Computed values

crystal  space group  system  experimental value  method  remark  result
TiSnSe4  P-3m1  -  -  PBE+D3(BJ)  -  electronic density of states near the Fermi level (within about 0.4 eV) 0.280 states/eV per atom
intermetallic SrAg2 (110) surface  Imma, #74  film thickness 6.2 Å  -  DFT-PBE  -  ⟨dNN⟩ 2.957 angstrom; vertical distance between the film's topmost and bottommost nuclei 5.456 angstrom; shortest interatomic distance 2.814 angstrom
La2MnFeSn2  P-4m2  -  -  DFT-PBE  -  net magnetization 1.02 Bohr magnetons per atom
ordered Ba0.5Sr0.5HfO3  P4/mmm, #123  -  -  DFT-PBE  doubtful  harmonic average of the effective mass of holes over crystal directions 1.270 m0
ordered Ga0.5Al0.5P  P3m1, #156  neutral missing Ga atom (v_Ga) (site 2 of 3), 36-atom supercell, referenced to the pure elements  -  DFT-r2SCAN  doubtful: it includes the strain energy of another functional's geometry  ΔEf 4.77 eV
WZ GaAs  -  As-site C (C_As), dopant: C, 25%  -  r²SCAN+rVV10  -  calculated ε(lowest unoccupied) − ε(highest occupied) 0.000 eV
fluorite-type In2Au (110) surface  -  film thickness 9.2 Å  -  PET-OMat-S (machine-learned potential)  -  surface energy σ 0.50 J/m²
intermetallic LiYGa4  P-6m2, #187  neutral antisite Y on the Ga sublattice (Y_Ga) (7-fold site), 36-atom supercell, referenced to the pure elements  -  DFT (LDA)  doubtful: it includes the strain energy of another functional's geometry  ΔEf 1.44 eV
rutile-type ZrO2  P42/mnm  (001) surface, 4.8 Å film  ZrO2 (phase not stated): electron affinity 2.5 eV  DFT-PBE  -  electron affinity 2.10 eV
Mg3Al2O6  R3m  -  -  SevenNet-l3i5 (machine-learned potential)  -  formation enthalpy -2.74 eV atom⁻¹
B2 AlRu  -  -  bulk modulus 208 GPa  DFT-PBEsol  -  bulk modulus B 220 GPa
cubic antiperovskite Ca3NP  -  -  -  MACE-MPA-0 (machine-learned potential)  -  Hill-averaged shear modulus GH 47.96 GPa; VRH Young's modulus 116.9 GPa; single-crystal elastic constant C11 134.0 GPa; single-crystal elastic constant C12 36.80 GPa; single-crystal elastic constant C44 47.53 GPa; Poisson's ratio νH in the Hill approximation 0.218
VWSi4  Cmmm  (010) surface, 11.7 Å film  -  DFT-r2SCAN  -  electronic density of states near the Fermi level (within about 0.2 eV) 0.536 states/eV per atom
intermetallic RhAl3 (110) surface  P4/mmm, #123  film thickness 10.1 Å  -  DFT-PBE  -  E_vac − EF 4.49 eV
NaAlGe  P4/nmm  (100) surface, 4.2 Å film  -  RPBE  doubtful: the gap is so narrow that the bands may be crossed or inverted  calculated direct band gap 0.099 eV
CuBiSeO (100) surface  P4/nmm, #129  film thickness 5.9 Å  -  DFT-PBEsol  doubtful: it includes the strain energy of another functional's geometry  surface energy σ 0.60 J/m²
ordered W0.5Mo0.5Te2  Pmmn, #59  nanosheet, 1L  -  optB88-vdW  -  formation enthalpy -0.04 eV atom⁻¹
ordered FeSe0.125S0.125Te0.75  Amm2, #38  -  -  PET-OMat-S (machine-learned potential)  -  elastic-constant Debye temperature TD 200.8 K
α-SnO  P4/nmm, #129  Sn-site In (In_Sn), 1 out of 16  -  DFT (LDA)  doubtful: it includes the strain energy of another functional's geometry  substitution energy E_sub 0.15 eV
CuAl6  C2/m  (100) surface, 16.8 Å film  -  DFT (LDA)  -  electronic density of states near the Fermi level (within about 0.2 eV) 0.404 states/eV per atom
CsAsO2  Pbcm, #57  -  -  DFT-r2SCAN  -  calculated energy gap 4.23 eV
WMoO6  P4/n  -  -  DFT-r2SCAN  doubtful: it includes the strain energy of another functional's geometry  formation enthalpy -2.18 eV atom⁻¹
α-AlNaO2  -  neutral missing Al atom (v_Al), simulation box of 52 atoms  -  DFT (LDA)  -  calculated maximum gap around the Fermi energy 4.228 eV; calculated ε(lowest unoccupied) − ε(highest occupied) 0.018 eV
ordered Ge0.5Si0.5O2 (110) surface  C222_1, #20  film thickness 10.2 Å  -  PW91  doubtful: it includes the strain energy of another functional's geometry  surface energy σ 1.01 J/m²
ordered RuGe0.5Si0.5  P2_1, #4  Ru-site Rh (Rh_Ru) (next to 3 Ge, 6 Ru and 4 Si), 1 out of 16  -  WC  doubtful: it includes the strain energy of another functional's geometry  substitution energy E_sub -0.24 eV
Ti3F6Br5Cl  C2, #5  -  -  r²SCAN+D3(BJ)-ATM  -  formation enthalpy -2.59 eV atom⁻¹
In3GaP4  P-43m  -  In0.75Ga0.25P (P63mc): band gap 1.6 eV (nanostructure, 10 K, photoluminescence assigned to band-to-band emission)  GLLB-SC  -  calculated energy gap 1.71 eV
barium silver tin selenide (BaAg2SnSe4)  I222, #23  (010)-oriented surface, film thickness 7.7 Å  -  DFT-PBE  -  surface energy σ 0.14 J/m²
ordered Mg0.5Zn0.5O (100) surface  Pmn2_1, #31  film thickness 5.0 Å  Mg0.5Zn0.5O (alloy, P63mc): band gap 4.5 eV (film)  DFT-PBE  -  calculated energy gap 2.19 eV
zincospiroffite (Zn2Te3O8)  -  (001)-oriented surface, film thickness 5.8 Å  -  HSE06@PBE  -  calculated direct band gap 4.880 eV
delafossite PdCoO2  R-3m  Fe substituting for Co, 14.3% Fe  -  DFT (LDA)  -  electronic density of states near the Fermi level (within about 0.4 eV) 0.411 states/eV per atom; spin polarization near the Fermi level -23.70 %; largest on-site spin moment 0.836 μB
ordered W0.25Mo0.75Se1.5Te0.5  P3m1, #156  -  -  rev-vdW-DF2  -  a-axis lattice constant 3.359 angstrom; lattice parameter c 26.60 angstrom